Calculated properties

Task: estimate the DFT-r2SCAN result for triclinic yttrium zirconium oxide (Y4Zr3O12) in P1.
Answer: ε_∞ (r2SCAN) 4.26

Task: estimate the DFT-r2SCAN result for orthorhombic cesium palladium sulfide (Cs2Pd3S4) in Fmmm.
Answer: ε_∞ (r2SCAN) 6.04

Q: What does DFT-r2SCAN give for SrZnAs2O7 in P21/c?
A: The ε_∞ (r2SCAN) is 3.07.

Task: estimate the DFT-r2SCAN result for AgBiO2 in P21/m.
Answer: ε_∞ (r2SCAN) 5.92

Q: What does DFT-r2SCAN give for stannite Cu2ZnSiTe4 in I-42m?
A: The ε_∞ (r2SCAN) is 11.20.

Task: estimate the DFT-r2SCAN result for tetragonal PZT 50/50 in I4mm.
Answer: ε_∞ (r2SCAN) 6.02
As measured, PbZr0.5Ti0.5O3 (perovskite, P4mm) has an electronic permittivity of 5.64 (film, spectroscopic ellipsometry).

Q: What does DFT-r2SCAN give for karrooite (magnesium dititanate) in Cmcm?
A: The ε_∞ (r2SCAN) is 4.70.

Q: What does DFT-r2SCAN give for tetragonal calcium copper oxide (CaCu2O4) in I41/a?
A: The ε_∞ (r2SCAN) is 8.08.

Task: estimate the DFT-r2SCAN result for chalcopyrite cadmium silicon arsenide.
Answer: ε_∞ (r2SCAN) 11.40
Experimentally, it has an electronic permittivity of 11.6 (in the basal plane).

Task: estimate the DFT-r2SCAN result for tetragonal BaLi2SiTe4 in I-42m.
Answer: ε_∞ (r2SCAN) 5.97

Q: What does DFT-r2SCAN give for orthorhombic lanthanum indate in Pnma?
A: The ε_∞ (r2SCAN) is 4.48.

Task: estimate the DFT-r2SCAN result for trigonal strontium magnesium antimonide (SrMg2Sb2) in P-3m1.
Answer: ε_∞ (r2SCAN) 8.49

Q: What does DFT-r2SCAN give for orthorhombic AlCaFO4Sr2 in Fmmm?
A: The ε_∞ (r2SCAN) is 3.21.

Q: What does DFT-r2SCAN give for orthorhombic AsMg2N3 in Cmc21?
A: The ε_∞ (r2SCAN) is 4.40.

Q: What does DFT-r2SCAN give for spinel beryllium phosphorus nitride?
A: The ε_∞ (r2SCAN) is 4.98.

Task: estimate the DFT-r2SCAN result for monoclinic zinc vanadium oxide (Zn4V2O9) in P21.
Answer: ε_∞ (r2SCAN) 4.27

Q: What does DFT-r2SCAN give for CuGaSiSe4 in I-4?
A: The ε_∞ (r2SCAN) is 7.46.

Task: estimate the DFT-r2SCAN result for NdPdBi in F-43m.
Answer: ε_∞ (r2SCAN) 19.95

Task: estimate the DFT-r2SCAN result for PbTi2O6 in Pbcn.
Answer: ε_∞ (r2SCAN) 6.49

Task: estimate the DFT-r2SCAN result for In2AlN3 in Cmc21.
Answer: ε_∞ (r2SCAN) 6.09

Q: What does DFT-r2SCAN give for rhombohedral SbSiTe3 in R-3?
A: The ε_∞ (r2SCAN) is 13.73.

Q: What does DFT-r2SCAN give for monoclinic silver magnesium aluminum telluride (AgMgAlTe3) in Cm?
A: The ε_∞ (r2SCAN) is 6.59.

Task: estimate the DFT-r2SCAN result for cubic ZrPtSn intermetallic in F-43m.
Answer: ε_∞ (r2SCAN) 15.59

Task: estimate the DFT-r2SCAN result for cubic calcium titanium oxide (Ca6TiO8) in Fm-3m.
Answer: ε_∞ (r2SCAN) 3.59